diamond cubic Si(110) surface (space group Fd3̄m) (H-passivated thin film, t = 5.8 Å) was studied in HSE06@PBE, where its calculated direct gap E_g,dir equals 2.160 eV. Experimentally, Si (Fd-3m) has a smallest direct gap of 3.29 eV (at 300 K, by electroreflectance, on a single crystal).
A 2D form of In₂TeSe (space group R3m) (3 ML) was studied in HSE06@PBE, where its calculated direct gap E_g,dir equals 1.090 eV.
HfZrO₄(010) surface (space group P2₁/c) (7.3 Å slab) was studied in HSE06@PBE, where its calculated direct gap E_g,dir equals 5.686 eV.
GaAl₂Sb₃(112̄0) surface (space group P3m1) (4.3 Å slab) was studied in DFT-HSE06, where its calculated direct gap E_g,dir equals 1.975 eV.
Within r²SCANh, Cs₂AuCuO₂ (space group C2/m) is found to have a calculated direct gap E_g,dir of 2.083 eV.
The (10-10) surface of PbCdS2 (space group R-3m) (5.8 Å film) was studied in PBE0@PBE, where its calculated direct gap E_g,dir equals 2.590 eV.
A sheet of WSeTe (space group Pm) (2 layers) was studied in r²SCAN+D3(BJ), where its calculated direct gap E_g,dir equals 1.263 eV.
Within HSE06@PBE, Mg₂AsI (space group R3m) is found to have a calculated direct gap E_g,dir of 1.449 eV.
Within GLLB-SC, In₃AlP₄ (space group P3m1) is found to have a calculated direct gap E_g,dir of 2.115 eV. In experiments on In3AlP4 (alloy, P63mc), the band gap is 2.05 eV (nanostructure, 300 K, cathodoluminescence).
Within PBE+D3(BJ), a sheet of MoSeTe (space group R3m) (2 layers) is found to have a calculated direct gap E_g,dir of 0.906 eV.
Within DFT-PBEsol, InGa₂As₃(100) surface (space group Imm2) (4.1 Å slab) is found to have a calculated direct gap E_g,dir of 1.650 eV.
HfSiO4 (space group F-43m) was studied in HSE06@PBE, where its calculated direct gap E_g,dir equals 6.349 eV.
Within DFT-HSE06, alpha-Ge(001) surface (H-passivated thin film, t = 14.4 Å) is found to have a calculated direct gap E_g,dir of 1.378 eV.
Within PBE0@PBE, a 2D form of Sn₃ZnO₄ (space group I4mm) (1L nanosheet) is found to have a calculated direct gap E_g,dir of 4.242 eV.
Within DFT-HSE06, a 2D form of SnSb₂Se₂Te₂ (space group R3m) (1L nanosheet) is found to have a calculated direct gap E_g,dir of 0.586 eV.
The (100) surface of InAl2P3 (space group Imm2) (7.9 Å film) was studied in HSE06@PBE, where its calculated direct gap E_g,dir equals 2.497 eV.
Li₂TaSbN₄ (space group C2/m) was studied in DFT-HSE06, where its calculated direct gap E_g,dir equals 2.050 eV.
wolframite InTaO₄ was studied in PW91, where its calculated direct gap E_g,dir equals 3.532 eV.
In₂GaAlSb₄(010) surface (space group Cm) (4.5 Å slab) was studied in DFT-PBE, where its calculated direct gap E_g,dir equals 1.341 eV.
Within HSE06@PBE, WMoS2Se2 (space group Cm) is found to have a calculated direct gap E_g,dir of 1.872 eV. Measurements on WMoS2Se2 (alloy, P63/mmc) find an optical gap of 1.74 eV (nanostructure, UV-Vis absorbance).
The (100) surface of In2BAs3 (space group Imm2) (5.9 Å film) was studied in DFT-PBEsol, where its calculated direct gap E_g,dir equals 0.425 eV.
Within DFT-r2SCAN, Al₂GaAs₃(010) surface (space group Imm2) (18.3 Å slab) is found to have a calculated direct gap E_g,dir of 1.921 eV.
Within HSE06@PBE, a 2D form of InGaSe₂ (space group P3̄m1) (1L nanosheet) is found to have a calculated direct gap E_g,dir of 2.425 eV.
A sheet of PbSe (space group Cmcm) (3 layers) was studied in LDA (VWN), where its calculated direct gap E_g,dir equals 0.891 eV. Experimentally, bulk PbSe (rocksalt, Fm-3m) has a smallest direct gap of 0.29 eV (300 K).